Computed values

formula	space group	system	functional	remark	result	lab value
carbon ditelluride	Pbcn	at 1.5 GPa	HSE06+D3	without LO-TO splitting	highest phonon wavenumber at q = 0 (without LO–TO splitting) 1138 cm^-1	-
Al5Te6	C2/m	-	MACE-MPA-0 (machine-learned potential)	-	shear modulus (VRH average) 27.55 GPa; Young's modulus E in the Hill approximation 66.68 GPa; VRH Poisson's ratio 0.210; polycrystalline longitudinal elastic wave velocity v_l 3.801 km/s; transverse elastic wave velocity in the polycrystal 2.302 km/s; Θ_D (elastic) 255.2 K	-
Co4FeTa	F-43m	-	PET-OMat-S (machine-learned potential)	-	bulk elastic modulus 184 GPa	-
C3BrN	P21/m	-	PBEsol+D3	-	electron band mass 0.80 mₑ	-
Sc3BiO6	R-3	on the lattice of YSc3O6	r2SCAN0	-	theoretical lowest direct band-gap energy E_dir 5.071 eV; median optical transition energy 9.351 eV	-
Fe2Ir7	P-31m	-	PET-OMat-S (machine-learned potential)	not the ground state	bulk elastic modulus 121 GPa	-
ZnNaRbS2	C2/c	-	PBEsol	-	formation energy per atom -1.02 eV atom⁻¹	-
PdAg2Ba	Cmcm	-	GAM	doubtful: it includes the strain energy of another functional's geometry	formation energy per atom -0.11 eV atom⁻¹	-
UBa2P2O10	C2/m	+0.75% biaxial strain in the (100) plane	r²SCAN	-	cell volume per atom 15.8 Å³ per atom	unstrained UBa2P2O10 (C2/m): volume = 15.35 Å³/atom (293 K, diffraction)
zinc-blende lead monotelluride	F-43m	-	PBEsol	-	electron band mass 0.47 mₑ	PbTe (halite, Fm-3m): electron mass = 0.21 m_e (density-of-states)
Zn2Mg2CdSeTe4	Cm	-	r²SCAN	-	electron band mass 0.17 mₑ	-
TiZrCa2N4	P4mm	-	r²SCAN	doubtful	electron band mass 0.37 mₑ	-
Al3GaP2Sb2	Cm	-	DD-r2SCANH	-	theoretical lowest direct band-gap energy E_dir 1.309 eV	-
Mo2O2ICl7	P1	+1.5% biaxial strain in the (100) plane	rev-vdW-DF2	-	electron band mass 1.38 mₑ	-
MgCu2Cl4	Aem2	at 0.5 GPa	HSE06	-	theoretical band gap E_g 2.94 eV	-
Pd5Mn	Amm2	+0.75% uniaxial strain along [100]	r²SCAN	-	DOS within ~0.4 eV of E_F 1.195 states/eV per atom; energy difference ΔE with respect to the unstrained lattice 0.512 meV atom⁻¹; uniaxial stress (+ tensile, − compressive) 1.225 GPa	-